Simulation summary

We ran DFT (PBE) on anti-NiAs-type NbN (+2% strain applied along the [0001] axis) and found that its lowest optical phonon frequency at Γ (imaginary shown as negative) is 166.8 cm⁻¹. We ran PET-OMAD-S+D3(BJ) (machine-learned potential) on lithium sodium fluoride (Li4NaF5) (I4/mmm) and found that its volume per atom is 8.8 Å³/atom. When TaWMo2N4 (P3m1) is calculated with DFT (PBEsol), the volume per atom is 10.1 Å³/atom. When CdMgTe2 (P4/mmm) is calculated with PET-OMat-S (machine-learned potential), the volume per atom is 27.9 Å³/atom. We ran r2SCAN meta-GGA on half-Heusler LiMgBi and found that its bulk modulus B is 35 GPa. When Sn2S3Se (Cm) (38% unlike-species pairs, Cm ordering) is calculated with PBE+D3(BJ), the ρ is 4.889 g/cc, the average nearest-neighbor distance is 2.606 Å, the unit cell dimension a is 24.35 Å, the b-axis lattice constant is 3.713 Å, the cell parameter along the c axis is 6.416 Å and the β angle of the conventional unit cell is 105.0 °. We ran DFT (PBEsol) on Pb2GeSe3 (P3m1) (17% unlike-species pairs, P3m1 ordering) (remark: doubtful: the cells may differ in a second way, such as a distortion that only some of them made, so their differences needn't come from the stated change) and found that its total energy minus that of the P-3m1 configuration in which 33% of pairs are unlike is 1.346 meV per atom. We ran SevenNet-0 (machine-learned potential) on TaZrW2 intermetallic (P2/m) (remark: without LO-TO splitting) and found that its top zone-centre optical mode is 202 cm⁻¹. When Ta (Im-3m) (+4.5% biaxial (110) strain at constant perpendicular cell length) is calculated with DFT (PBEsol), the mean density of states in a window of roughly ±0.2 eV centred on EF is 1.494 states/eV per atom, the average electron speed at the Fermi level is 5.339 10⁵ m/s, the strain energy is 90.47 meV per atom and the half-trace of the in-plane stress tensor (compression negative) is 16.58 GPa. When Co2Ni2Nb2O9 (P-3c1) is calculated with PBE+U, the enthalpy of formation is -2.10 eV atom⁻¹. We ran DFT (PBE) on TiMoN2 (P3m1) and found that its mean density of states in a window of roughly ±0.2 eV centred on EF is 0.443 states/eV per atom and its average electron speed at the Fermi level is 2.468 10⁵ m/s. We ran SevenNet-0+D3(BJ) (machine-learned potential) on Ga2SeS (P-6m2) (external pressure of 3 GPa) and found that its volume per atom is 21.2 Å³/atom. When a two-dimensional structure of As (biaxially strained in plane by -1%) is calculated with DFT (PBEsol), the mean normal membrane stress (tension positive) is -0.893 N/m. When BaSr2MgGe2O8 (P-3m1) (cell parameters taken from BaSr2MgSi2O8) is calculated with HSE06@PBE, the computed smallest valence-to-conduction band gap at the same k-point is 5.769 eV. We ran r2SCAN meta-GGA on BaIn2 intermetallic (P4/nmm) and found that its enthalpy of formation is -0.60 eV atom⁻¹. We ran LAK on ZrTi3Si2Ge2 (Pm) and found that its mean density of states in a window of roughly ±0.2 eV centred on EF is 0.383 states/eV per atom. When Mg2Cd4SeTe5 (Pmm2) is calculated with revPBE, the electron effective mass m* is 0.12 mₑ. We ran MACE-MPA-0 (machine-learned potential) on SiGe (Pmma) (strained +1.8% in shear between [010] and [100]) (remark: without LO-TO splitting) and found that its top zone-centre optical mode is 413 cm⁻¹. As measured, Si0.5Ge0.5 (diamond-type random alloy, Fd-3m) has a highest zone-centre phonon of 490 cm⁻¹ (film, 300 K, Raman scattering). We ran PET-OMAD-S+D3(BJ) (machine-learned potential) on K2Sn2AsSb (P3m1) (-2% strain applied along the [1-100] axis) and found that its volume per atom is 30.9 Å³/atom. We ran DFT (PBEsol) on InAl3P2As2 (R3m) (external pressure of 2 GPa) and found that its harmonic mean of the directional hole effective masses is 0.278 mₑ. When palladium indium manganese oxide (Pd3In2MnO8) (P-1) is calculated with PBE+U, the unit cell dimension a is 5.704 Å, the b-axis lattice constant is 6.119 Å and the cell parameter along the c axis is 6.258 Å. We ran DFT (PBEsol) on barium strontium tantalum oxide (Ba3SrTa2O9) (P63/mmc) and found that its volume per atom is 16.4 Å³/atom. When it is measured, the volume is 16.34 Å³/atom (diffraction). When sodium tin phosphide (NaSnP) (P63mc) (+1% (10-10) biaxial strain) is calculated with DFT (PBE), the cell parameter along the c axis is 11.86 Å, the ρ is 3.590 g/cc, the average nearest-neighbor distance is 2.744 Å, the shortest bond length from Na to its first coordination sphere is 2.974 Å, the longest center-to-vertex distance in the Na coordination polyhedron is 2.983 Å and the εzz (z normal to the (10-10) plane) is -0.404 %. Measurements on unstrained NaSnP (P63mc) find a = 3.882, c = 11.68 Å (298 K, powder XRD). When W2GeSi3 (Amm2) (+3% biaxial (100) strain at constant perpendicular cell length) is calculated with r2SCAN meta-GGA, the mean density of states in a window of roughly ±0.2 eV centred on EF is 0.112 states/eV per atom.